DFT results

Co substituting for Fe in K2FeC4O4 (space group Fddd) (1 in 4) was studied in r²SCAN, where its cell spin magnetic moment equals 1 Bohr magnetons and its largest local magnetic moment (spin contribution) equals 0.309 Bohr magnetons.
A (10-10)-oriented surface of hexagonal Ti3Cu4Ge2 (space group #189) (film 15.9 angstroms in thickness) was studied in r2SCAN+rVV10, where its E_vac − E_F equals 3.75 eV.
tetragonal ZrNi2Si2 (space group #139) was studied in GGA-PBEsol, where its atomic volume equals 13.4 Å³ per atom. As measured, it has a volume of 13.61 Å³/atom (diffraction).
A (100)-oriented surface of tetragonal CaY2O2 (space group #139) (film 3.9 angstroms in thickness) was studied in r²SCAN (remark: doubtful), where its density of states N(E) averaged over approximately E_F ± 0.2 eV equals 0.844 states/eV per atom.
monoclinic HfTaS2Se2 (space group #10) was studied in rev-vdW-DF2, where its atomic volume equals 21.8 Å³ per atom.
LaTe2S (space group Cmcm) was studied in r2SCAN+D4 (remark: doubtful: it includes the strain energy of another functional's geometry), where its heat of formation equals -1.53 eV per atom.
Within r2SCAN+SOC, trigonal PtNiAgAl3 (space group #156) is found to have a density of states N(E) averaged over approximately E_F ± 0.4 eV of 0.335 states/eV per atom.
A nanosheet of monoclinic HfTaSe2Te2 (space group #10) (1-layer slab) was studied in r2SCAN+rVV10+SOC, where its E_vac − E_F equals 4.63 eV.
Within HSE, Fr2SiCl6 (space group Fm-3m) is found to have a theoretical largest E_g near the Fermi energy of 4.792 eV and a theoretical occupied-unoccupied gap of 4.792 eV.
Within PET-MAD-S 1.6 (machine-learned potential), monoclinic V8Mo3 (space group #12) is found to have an atomic volume of 14.0 Å³ per atom.
A (010)-oriented surface of monoclinic La3Pd2Sn4 (space group #12) (film 4.7 angstroms in thickness) was studied in r²SCAN, where its density of states N(E) averaged over approximately E_F ± 0.2 eV equals 0.524 states/eV per atom.
Lanthanum replacing yttrium (La_Y) in hexagonal Y2IrAl3 (space group #194) (site fraction 1/12) was studied in HSEsol, where its density of states N(E) averaged over approximately E_F ± 0.4 eV equals 0.302 states/eV per atom.